Computed values

Task: estimate the PET-MAD-S 1.6 (machine-learned potential) result for K₃Cl₂Br (P6̄m2).
Answer: V/N 32.8 Å³ per atom

Q: What does SevenNet-l3i5 (machine-learned potential) give for MgZn7S8 (Pm)?
A: The V/N is 20.6 Å³ per atom.

Q: What does GGA-PBE give for CoCu2Al (Cmmm)?
A: The V/N is 12.3 Å³ per atom.

Task: estimate the GGA-PBEsol result for MoGaAs (I4mm) ((110) biaxial strain, ε = +0.8%).
Answer: V/N 15.1 Å³ per atom

Task: estimate the LDA result for SnWO5 (I4mm).
Answer: V/N 18.5 Å³ per atom

Task: estimate the SevenNet-l3i5 (machine-learned potential) result for sederholmite (nickel monoselenide).
Answer: V/N 15.4 Å³ per atom
As measured, it has a volume of 15.51 Å³/atom (diffraction).

Q: What does PET-OMat-S (machine-learned potential) give for cubic perovskite CsHgF3 (Pm-3m) (-1.2% biaxial strain in the (001) plane)?
A: The V/N is 20.1 Å³ per atom.
As measured, unstrained CsHgF3 (Pm-3m) has a volume of 19.09 Å³/atom (diffraction).

Q: What does PBE+D3 give for metacinnabar (mercury(II) sulfide)?
A: The V/N is 26.0 Å³ per atom.
As measured, it has a volume of 25.05 Å³/atom (diffraction).

Task: estimate the LDA result for NiTaNbMo₃ (Cmm2).
Answer: V/N 14.9 Å³ per atom

Q: What does GGA-PBE give for NbWSi4 (C2/m)?
A: The V/N is 14.2 Å³ per atom.

Task: estimate the PET-MAD-S 1.6 (machine-learned potential) result for delta-molybdenum mononitride (P6₃mc).
Answer: V/N 10.1 Å³ per atom
Measurements on it find a volume of 10.01 Å³/atom (diffraction).

Task: estimate the LDA result for BaCuF₄ (Cmc2₁) (under uniaxial strain of -3% in the [001] direction) (remark: doubtful: this method may have relaxed the cell to another structure than the given one).
Answer: V/N 13.0 Å³ per atom
Measurements on unstrained BaCuF4 (Cmc21) find a volume of 14.46 Å³/atom (diffraction).